Simulation summary

[DFT-LDA] GaAlAs2 (P3m1, trigonal), Sn_Ga center (site 3 of 3), 1 in 9 (remark: doubtful): net magnetic moment of the simulation cell (spin only) = 0.211 μ_B, highest spin magnetic moment among all atomic sites = 0.031 μ_B
[SCAN] Mg2PBr (R3m, rhombohedral), (11-20) surface plane, 16.9 Å film (remark: doubtful: it includes the strain energy of another functional's geometry): surface formation energy = 0.43 J m⁻²
[DFT (PBE)] zircon-type TbVO4: unit-cell parameter a = 7.246 Å, length of lattice vector c = 6.345 Å, theoretical density = 5.459 g cm⁻³, average nearest-neighbor distance = 1.828 Å, mean interatomic distance between terbium and its 8 nearest neighbouring atoms = 2.404 Å [experimental value: a = 7.166, c = 6.317 Å (zircon, powder x-ray diffraction)]
[DFT (PBEsol)] Cd3Zn5S8 (P3m1, trigonal): unit-cell parameter a = 3.896 Å, length of lattice vector c = 25.83 Å